{"formula": "RuPb2", "sg": "I4/mcm", "xc": "OFR2", "calculated electronic band gap [eV]": 0.0}
{"formula": "In5GaAs6", "sg": "P31m", "xc": "evGW@r²SCAN", "calculated electronic band gap [eV]": 0.4}
{"formula": "AlN", "sg": "Fm-3m", "expt.": "AlN (phase not stated): band gap 6.28 eV (5 K, direct, optical absorption)", "xc": "DFT-HSE06", "calculated electronic band gap [eV]": 6.1}
{"formula": "Ge4SSeTe2", "sg": "R-3m", "case": "at 1.5 GPa", "xc": "B3PW91", "calculated electronic band gap [eV]": 0.7}
{"formula": "CsLaTe2", "sg": "R-3m", "xc": "SCAN", "calculated electronic band gap [eV]": 1.9}
{"formula": "vacancy-ordered double perovskite Cs2GeCl6", "xc": "CAM-B3LYP", "calculated electronic band gap [eV]": 6.7}
{"formula": "Rh2Cu3", "sg": "R-3m", "case": "on the lattice of Au2Cu3", "xc": "DFT-HSE06", "calculated electronic band gap [eV]": 0.0}
{"formula": "rock salt CaTe", "sg": "Fm-3m", "case": "-1.2% biaxial strain in the (001) plane", "expt.": "unstrained CaTe (Fm-3m): optical gap 4.1 eV", "xc": "PBEsol0", "calculated electronic band gap [eV]": 2.8}
{"formula": "Mg2AgGaTe4", "sg": "I-42m", "case": "+3% uniaxial strain along [001]", "xc": "r²SCAN+SOC", "calculated electronic band gap [eV]": 1.5}
{"formula": "Sr5ZnO6", "sg": "C2/m", "xc": "DFT-r2SCAN", "calculated electronic band gap [eV]": 3.3}
{"formula": "Ba4Mg2BiAsSb2", "sg": "Pm", "xc": "DFT-HSE06", "calculated electronic band gap [eV]": 1.1}
{"formula": "Rb2CrF5", "sg": "P4/mmm", "case": "+4.5% biaxial strain in the (001) plane, other dimensions held", "xc": "HSE03", "calculated electronic band gap [eV]": 4.9}
{"formula": "Ca3SiO", "sg": "Imma", "case": "-3.6% uniaxial strain along [010], other dimensions held", "expt.": "unstrained Ca3SiO (Imma): band gap 0.87 eV (powder, diffuse reflectance)", "xc": "DFT (LDA)", "calculated electronic band gap [eV]": 0.0}
{"formula": "Ti4WPd3", "sg": "P4/mmm", "xc": "DFT-HSE06", "calculated electronic band gap [eV]": 0.0}
{"formula": "Ga5AlN4As2", "sg": "P3m1", "xc": "WC", "calculated electronic band gap [eV]": 0.0}
{"formula": "ScTi5", "sg": "P-62m", "xc": "HSE03", "calculated electronic band gap [eV]": 0.0}